Compound	Space group	Case	measured	Method	Remark	Result
Mg2ZnO3 (magnesium zinc oxide)	#123	-	-	HSEsol	-	calculated widest gap near the Fermi level 3.999 eV; calculated gap between filled and empty levels 3.999 eV
Mg5ZnO6	R32	-	-	HSEsol	-	calculated widest gap near the Fermi level 4.463 eV; calculated gap between filled and empty levels 4.463 eV
sodium hexafluoroaluminate (Na3AlF6)	#14	neutral vacancy on the Na sublattice (V_Na) (8-fold site), supercell of 40 atoms	-	HSE	-	calculated widest gap near the Fermi level 9.052 eV; calculated gap between filled and empty levels 0.050 eV; net spin moment of the cell 1 μB; largest spin moment on one atom 0.158 μB
AlBAs2	P-4m2	-	-	HSE	-	calculated widest gap near the Fermi level 1.295 eV; calculated gap between filled and empty levels 1.295 eV
CuInO3SSr2	#129	Ca incorporated on the Sr sublattice (Ca_Sr) (4-fold site), substitution level 1/8	undoped CuInO3SSr2 (P4/nmm): band gap 2.29 eV (powder, diffuse reflectance)	HSE	-	calculated widest gap near the Fermi level 2.025 eV; calculated gap between filled and empty levels 2.025 eV
As5Ga4In4P3	#6	C incorporated on the As sublattice (C_As) (site 3 of 5), substitution level 1/10	-	GGA-PBEsol	-	calculated widest gap near the Fermi level 0.200 eV; calculated gap between filled and empty levels 0.000 eV
silica (SiO2)	#122	Bi incorporated on the Si sublattice (Bi_Si), substitution level 1/16	undoped SiO2 (quartz, P3121): band gap 9.0 eV (approximate)	r²SCAN	-	calculated widest gap near the Fermi level 4.157 eV; calculated gap between filled and empty levels 0.823 eV
CsYbI3 (cesium ytterbium iodide)	#62	Br incorporated on the I sublattice (Br_I) (4-fold site), substitution level 1/24	-	HSE	doubtful	calculated widest gap near the Fermi level 3.348 eV; calculated gap between filled and empty levels 3.348 eV
Al2AsIn4P5	#25	Pb incorporated on the Al sublattice (Pb_Al) (site 1 of 2), substitution level 1/4	-	HSEsol	doubtful	calculated widest gap near the Fermi level 0.399 eV; net spin moment of the cell 0.000 μB; largest spin moment on one atom 0.000 μB
breyite (calcium metasilicate)	#2	Hf incorporated on the Ca sublattice (Hf_Ca) (site 2 of 3), substitution level 1/6	-	SCAN0	-	calculated widest gap near the Fermi level 4.793 eV; calculated gap between filled and empty levels 1.836 eV; net spin moment of the cell 2 μB; largest spin moment on one atom 0.820 μB
Mg2PdO4 (magnesium palladium oxide)	#74	-	-	HSE	-	calculated widest gap near the Fermi level 2.434 eV; calculated gap between filled and empty levels 2.434 eV
C4CuN4Ni	-	neutral antisite C on the N sublattice (C_N) in a sheet, supercell of 20 atoms	-	N12-SX	doubtful	calculated widest gap near the Fermi level 1.659 eV
Cs2BiCl5 (cesium bismuth chloride)	#107	neutral vacancy on the Bi sublattice (V_Bi), supercell of 32 atoms	-	DD-r²SCANH	doubtful	calculated widest gap near the Fermi level 3.078 eV
Ba2MnO6Po	#225	-	-	HSE	not the ground state	calculated widest gap near the Fermi level 1.226 eV; calculated gap between filled and empty levels 1.226 eV; largest spin moment on one atom 2.867 μB
tin selenide (SnSe)	#87	-	SnSe (orthorhombic (GeS-type, Pnma)): band gap 0.99 eV (single crystal, 20 K, x-polarised optical absorption)	HSE	-	calculated widest gap near the Fermi level 1.611 eV; calculated gap between filled and empty levels 1.611 eV
AlBN2	#160	neutral antisite B on the Al sublattice (B_Al), supercell of 52 atoms	-	GW (G₀W₀@r²SCAN)	-	calculated widest gap near the Fermi level 4.598 eV; calculated gap between filled and empty levels 4.598 eV